Simulation summary

Calculations on the point defect Al_{Si} in hexagonal NiHf6Si2 (P-62m, #189) (site fraction 1/6) with HSE06 yield a substitution energy E_sub of 1.0 eV.
With r2SCAN+SOC, we obtain for a rhombohedral Cu2Pt3(0001) slab (R-3m, #166) (10.8 Å slab) a WF of 5.7 eV.
With r2SCAN, we obtain for YCu3Al2 (Cmcm) a density of states within about 0.4 eV of the Fermi energy of 0.385 states/eV per atom.
With PBEsol, we obtain for monoclinic Sn6Cu4AuCo (C2/m, #12) a density of states within about 0.4 eV of the Fermi energy of 0.406 states/eV per atom, a modulus of rigidity (Hill average) of 45.72 GPa, a Young's modulus (Voigt–Reuss–Hill average) of 119.3 GPa, a Poisson's ratio from the Hill-averaged bulk and shear moduli of 0.305, an isotropic aggregate VP of 4.224 km s⁻¹ and a speed of sound (shear waves, polycrystal) of 2.239 km s⁻¹.
With r2SCAN, we obtain for the point defect V_{N}^× in cubic PbNiK2N6O12 (Fm-3, #202) (44-atom supercell) an average outward displacement of the defect's nearest neighbors of -0.579 Å and a greatest distance moved by any host atom of 1.114 Å.
With MGGAC, we obtain for the point defect V_{N}^× in rhombohedral Zr2MgN (R3m, #160) (28-atom supercell) a density of states within about 0.4 eV of the Fermi energy of 0.559 states/eV per atom.
Calculations on hexagonal PtLaAs (P6_3/mmc, #194) with r2SCAN+SOC yield a density of states within about 0.4 eV of the Fermi energy of 0.300 states/eV per atom.
Calculations on monoclinic Ir2V3Nb2Zr (C2, #5) with PET-MAD-S 1.6 (machine-learned potential) yield an average volume per atom of 16 Å³ per atom.
Calculations on the point defect Br_{O} (site 1 of 3) in monoclinic CrYO4F (C2/m, #12) (site fraction 1/16) with GAM yield a total spin magnetic moment of the cell of 1.001 Bohr magnetons and a maximum site-projected spin moment of 1.004 Bohr magnetons.
Calculations on the point defect V_{Ag}^× in tetragonal AlAgCoTi (P4mm, #99) (32-atom supercell) with r2SCAN+rVV10 yield a density of states within about 0.4 eV of the Fermi energy of 0.622 states/eV per atom, a spin polarization P close to the Fermi level of 38.60 %, a total spin magnetic moment of the cell of 8.257 Bohr magnetons and a maximum site-projected spin moment of 1.056 Bohr magnetons.
With PBEsol+DMFT, we obtain for Fe7Ni (P4/mmm) a largest long-lived d-shell local moment in the paramagnetic state of 1.816 Bohr magnetons and a max. instantaneous d moment of 2.365 Bohr magnetons.
Calculations on the (11-20) surface of Hf2S (P-3m1) (8.5 Å film) with r2SCAN yield an average nearest-neighbor distance of 2.541 Å, a slab thickness between the outermost nuclei of 7.346 Å and a shortest interatomic contact of 2.490 Å.
Calculations on the point defect Cu_{La}^× (15-fold site) in orthorhombic Cu2Fe2La3Si4 (Immm, #71) (33-atom supercell) with r2SCAN yield a density of states within about 0.4 eV of the Fermi energy of 0.599 states/eV per atom.
Calculations on a tetragonal Au3Ni4(100) slab (I4/mmm, #139) (4.1 Å slab) with PBEsol yield a WF of 4.8 eV.
With r2SCAN+D3(BJ), we obtain for monoclinic GaIn3Te2S2 (Pm, #6) (remark: doubtful) a directionally averaged hole effective mass (harmonic mean) of 0.361 m₀.
Calculations on Br substituting for Se (site 1 of 2) in La5AlSe8 (I-4) (1 in 16) with PBEsol yield a substitution energy E_sub of 0.4 eV.
Calculations on Co4Se4Br3Cl (P1) with SCAN+rVV10 (remark: doubtful) yield a directionally averaged hole effective mass (harmonic mean) of 1.786 m₀.
With r2SCAN, we obtain for a neutral Mg-on-In antisite in Mg2VIn3S8 (R-3m) (28-atom cell) an average outward displacement of the defect's nearest neighbors of -0.008 Å and a greatest distance moved by any host atom of 0.119 Å.
With r2SCAN, we obtain for cubic ScRa2SbO6 (Fm-3m, #225) an a of 8.324 Å.
With PBEsol, we obtain for A15 PtCr3 an average volume per atom of 12 Å³ per atom. Experiment gives PtCr3 (Pm-3n) a volume of 13.03 Å³/atom (diffraction).
With HISS, we obtain for the (101) surface of Lu2MoO6 (I-42m) (3.9 Å film) a VBM depth below vacuum of 8.3 eV.
With r2SCAN, we obtain for cubic CrNaRb2F6 (Fm-3m, #225) a maximum site-projected spin moment of 2.549 Bohr magnetons.
With PET-OMAD-S (machine-learned potential), we obtain for orthorhombic Ga3In2P4As (Imm2, #44) a speed of sound (shear waves, polycrystal) of 2.735 km s⁻¹ and a θD from elastic constants of 321.0 K.
Calculations on the point defect V_{Y}^× (site 2 of 2) in rhombohedral GaSc2Y2N5 (R3m, #160) (30-atom supercell) with HSE06 (remark: doubtful: the moment doesn't fit the electron count, so bands are partly filled on this k-mesh) yield a calculated maximum gap around the Fermi energy of 1.876 eV, a calculated highest occupied to lowest unoccupied eigenvalue gap of 0.000 eV, a total spin magnetic moment of the cell of 1.5 Bohr magnetons and a maximum site-projected spin moment of 0.340 Bohr magnetons.